Within DFT-PBE, Ba2EuPt2 (P-3m1) is found to have a largest atomic moment of 6.63 μB, a magnetisation of 0.00 T, a size of the spin polarisation at Fermi level of 0.0 % and a lead of parallel spins over the best other order of -1 meV per magnetic atom.

Within DFT-r2SCAN, tetragonal Al4Fe8U (I4/mmm) is found to have a largest atomic moment of 2.74 μB, a magnetisation of 1.02 T and a size of the spin polarisation at Fermi level of 21 %.

Within DFT-r2SCAN, trigonal Eu2NF2 (P3m1) is found to have a largest atomic moment of 6.39 μB, a magnetisation of 1.91 T, a size of the spin polarisation at Fermi level of 100 % and a lead of parallel spins over the best other order of 24 meV per magnetic atom.

Within DFT-r2SCAN, trigonal GaEuSiH (P3m1) (remark: the magnetic order is undecided) is found to have a largest atomic moment of 6.61 μB, a magnetisation of 1.17 T, a size of the spin polarisation at Fermi level of 14 % and a lead of parallel spins over the best other order of 3 meV per magnetic atom.

orthorhombic Ni5CoZr2 (Amm2) was studied in DFT-r2SCAN, where its largest atomic moment equals 1.26 μB, its magnetisation equals 0.00 T, its size of the spin polarisation at Fermi level equals 0.0 % and its lead of parallel spins over the best other order equals -28 meV per magnetic atom.

tetragonal ScEuSb (I4/mmm) was studied in r2SCAN+rVV10, where its largest atomic moment equals 6.97 μB, its magnetisation equals 1.12 T, its size of the spin polarisation at Fermi level equals 75 % and its lead of parallel spins over the best other order equals 19 meV per magnetic atom.

Within r2SCAN+rVV10, ScIrBi (I4mm) is found to have a largest atomic moment of 0.15 μB, a magnetisation of 0.00 T, a size of the spin polarisation at Fermi level of 3 % and a lead of parallel spins over the best other order of 2 meV per magnetic atom.

Within DFT-PBE, orthorhombic Al2La3Ge2 (Immm) is found to have a largest atomic moment of 0.15 μB, a magnetisation of 0.00 T, a size of the spin polarisation at Fermi level of 0.0 % and a lead of parallel spins over the best other order of -4 meV per magnetic atom.

Within DFT-r2SCAN, VRh (Cmmm) (remark: the magnetic order is undecided) is found to have a largest atomic moment of 0.52 μB, a magnetisation of 0.00 T, a size of the spin polarisation at Fermi level of 0.0 % and a lead of parallel spins over the best other order of -4 meV per magnetic atom.

Within DFT-r2SCAN, L21 VRu2Si (remark: the magnetic order is undecided) is found to have a largest atomic moment of 0.94 μB, a magnetisation of 0.00 T, a size of the spin polarisation at Fermi level of 0.0 % and a lead of parallel spins over the best other order of -3 meV per magnetic atom.

TiV2Fe5Ge2 (R-3m) was studied in DFT-r2SCAN, where its largest atomic moment equals 2.11 μB, its magnetisation equals 0.00 T, its size of the spin polarisation at Fermi level equals 0.0 % and its lead of parallel spins over the best other order equals -68 meV per magnetic atom.

cubic FeOs2Si (Fm-3m) was studied in DFT-r2SCAN, where its largest atomic moment equals 3.19 μB, its magnetisation equals 0.91 T, its size of the spin polarisation at Fermi level equals 81 % and its lead of parallel spins over the best other order equals 19 meV per magnetic atom.

tetragonal Bi2PdCe (P4/nmm) was studied in DFT-r2SCAN, where its largest atomic moment equals 1.00 μB, its magnetisation equals 0.00 T, its size of the spin polarisation at Fermi level equals 0.0 % and its lead of parallel spins over the best other order equals -9 meV per magnetic atom.

orthorhombic gadolinium orthoborate (Pnma) was studied in DFT-r2SCAN (remark: the magnetic order is undecided), where its largest atomic moment equals 6.88 μB, its magnetisation equals 0.00 T and its lead of parallel spins over the best other order equals 0.0 meV per magnetic atom. Measurements on GdBO3 (C2/c) find a saturation moment per atom of 1.32 μB (powder, 2 K, magnetisation saturated in 9 T).

Within DFT-r2SCAN, rhombohedral CrWB6 (R3m) (remark: the magnetic order is undecided) is found to have a largest atomic moment of 0.31 μB, a magnetisation of 0.02 T, a size of the spin polarisation at Fermi level of 10 % and a lead of parallel spins over the best other order of 1 meV per magnetic atom.

Within DFT-r2SCAN, tetragonal Gd3O4I (I-4m2) (remark: the magnetic order is undecided) is found to have a largest atomic moment of 6.89 μB, a magnetisation of 0.51 T and a lead of parallel spins over the best other order of -4 meV per magnetic atom.

monoclinic Zn2IrNi2 (C2/m) was studied in DFT-r2SCAN (remark: the magnetic order is undecided), where its largest atomic moment equals 0.80 μB, its magnetisation equals 0.15 T and its size of the spin polarisation at Fermi level equals 27 %.

tetragonal ZnEuAsF (P4/nmm) was studied in DFT-r2SCAN, where its largest atomic moment equals 6.72 μB, its magnetisation equals 0.00 T and its lead of parallel spins over the best other order equals -1 meV per magnetic atom.

Within DFT-r2SCAN, orthorhombic Ni4Ce3Si4 (Immm) (remark: the magnetic order is undecided) is found to have a largest atomic moment of 0.65 μB, a magnetisation of 0.00 T, a size of the spin polarisation at Fermi level of 0.0 % and a lead of parallel spins over the best other order of -6 meV per magnetic atom.

Within DFT-r2SCAN, tetragonal Ir2CeSi2 (I4/mmm) is found to have a largest atomic moment of 0.78 μB, a magnetisation of 0.00 T, a size of the spin polarisation at Fermi level of 0.0 % and a lead of parallel spins over the best other order of -8 meV per magnetic atom.

Heusler FeRu2Si was studied in DFT-r2SCAN, where its largest atomic moment equals 3.21 μB, its magnetisation equals 0.94 T, its size of the spin polarisation at Fermi level equals 80 % and its lead of parallel spins over the best other order equals 107 meV per magnetic atom. In experiments on it, the ordered moment is 3.7 μB (Heusler, L21/B2, for Fe, 4.2 K).

tetragonal ScThSb (I4/mmm) was studied in r2SCAN+rVV10, where its largest atomic moment equals 0.56 μB, its magnetisation equals 0.00 T, its size of the spin polarisation at Fermi level equals 0.0 % and its lead of parallel spins over the best other order equals -8 meV per magnetic atom.

L10 iron palladium (P4/mmm) was studied in DFT-r2SCAN, where its largest atomic moment equals 3.26 μB, its magnetisation equals 1.49 T, its size of the spin polarisation at Fermi level equals 59 % and its lead of parallel spins over the best other order equals 88 meV per magnetic atom. Experiment gives it an ordered moment of 3.01 μB (for Fe, extrapolated from room temperature to 0 K, by neutron diffraction). Experiment gives FePd (L1_0, P4/mmm) a saturation magnetisation of 1.382 T (298 K).

Within r2SCAN+rVV10, cubic AcTe (Pm-3m) is found to have a largest atomic moment of 0.29 μB, a magnetisation of 0.12 T, a size of the spin polarisation at Fermi level of 0.0 % and a lead of parallel spins over the best other order of 40 meV per magnetic atom.

Within DFT-r2SCAN, UAu4Zn2 (I4/mmm) is found to have a largest atomic moment of 2.48 μB, a magnetisation of 0.00 T, a size of the spin polarisation at Fermi level of 0.0 % and a lead of parallel spins over the best other order of -18 meV per magnetic atom.

orthorhombic Rh2NiSb3Te3 (P2_12_12_1) was studied in DFT-r2SCAN (remark: the magnetic order is undecided), where its largest atomic moment equals 0.36 μB, its magnetisation equals 0.00 T, its size of the spin polarisation at Fermi level equals 0.0 % and its lead of parallel spins over the best other order equals -2 meV per magnetic atom.

cubic Ir3Ni (Pm-3m) was studied in DFT-r2SCAN, where its largest atomic moment equals 0.94 μB, its magnetisation equals 0.51 T, its size of the spin polarisation at Fermi level equals 10 % and its lead of parallel spins over the best other order equals 27 meV per magnetic atom.

Within DFT-r2SCAN, La2Pt (Pnma) is found to have a largest atomic moment of 0.07 μB, a magnetisation of 0.05 T and a size of the spin polarisation at Fermi level of 11 %.

Within DFT-r2SCAN, orthorhombic NiCoLa (Imma) is found to have a largest atomic moment of 1.51 μB, a magnetisation of 0.00 T, a size of the spin polarisation at Fermi level of 0.0 % and a lead of parallel spins over the best other order of -59 meV per magnetic atom.

Within DFT-r2SCAN, rhombohedral ZrUB24 (R-3m) is found to have a largest atomic moment of 1.34 μB, a magnetisation of 0.00 T, a size of the spin polarisation at Fermi level of 0.0 % and a lead of parallel spins over the best other order of -15 meV per magnetic atom.

tetragonal Ga5CoGd (P4/mmm) was studied in DFT-r2SCAN, where its largest atomic moment equals 7.08 μB, its magnetisation equals 0.00 T, its size of the spin polarisation at Fermi level equals 0.0 % and its lead of parallel spins over the best other order equals -21 meV per magnetic atom.

Within DFT-r2SCAN, full-Heusler VRu2Ge (remark: the magnetic order is undecided) is found to have a largest atomic moment of 1.04 μB, a magnetisation of 0.22 T, a size of the spin polarisation at Fermi level of 98 % and a lead of parallel spins over the best other order of 4 meV per magnetic atom.